crystal & space group & functional & remark & V/N [Å3/atom] & observed \\
\hline
hcp Hf & - & PBEsol & - & 21.7 & volume 22.35 Å³/atom (diffraction) \\
NbSe$_2$Cl$_2$ & P-1, #2 & HSE06+D3 & - & 23.9 & volume 23.68 Å³/atom (diffraction) \\
Fe4Co4SiGe3 & Pm & r2SCAN & - & 11.8 & - \\
Ti3Cu2Al4 & C2/m & PET-OMAD-S (machine-learned potential) & - & 14.8 & - \\
Heusler HfPd$_2$Sn & Fm-3m, #225 & r2SCAN & - & 17.6 & - \\
ordered Ba$_{0.5}$Sr$_{0.25}$Ca$_{0.25}$O & P4/mmm, #123 & LDA & - & 17.9 & - \\
MgIn2Se4 & I-42m & MACE-MPA-0 (machine-learned potential) & - & 29.7 & - \\
Ge4Si3C & Cm & PBEsol & - & 19.1 & - \\
ordered Ag$_2$HgSnSe$_{0.5}$S$_{3.5}$ & P1, #1 & r2SCAN & - & 25.1 & - \\
ZrTi3PdAu & I4/mmm & PET-OMat-S (machine-learned potential) & doubtful: it relaxed to a cell whose proportions differ from the given one's by over 8% & 17.8 & - \\
ordered Cd$_{0.2}$Hg$_{0.8}$S$_{0.4}$Se$_{0.6}$ & Imm2, #44 & PET-OMat-S+D3(BJ) (machine-learned potential) & - & 27.9 & - \\
Ta$_8$Co$_3$NiAl$_{12}$ & R-3m, #166 & BEEF-vdW & - & 14.8 & - \\
ScTa2Ga4 & I4/mmm & MACE-MPA-0 (machine-learned potential) & - & 17.2 & - \\
LaZnRhGe$_2$ & I-4m2, #119 & PBEsol & - & 18.4 & - \\
CaTaGe & P4/nmm, #129 & r2SCAN & - & 21.9 & - \\
CuCd2AlSe4 & I-4 & r2SCAN & - & 25.0 & - \\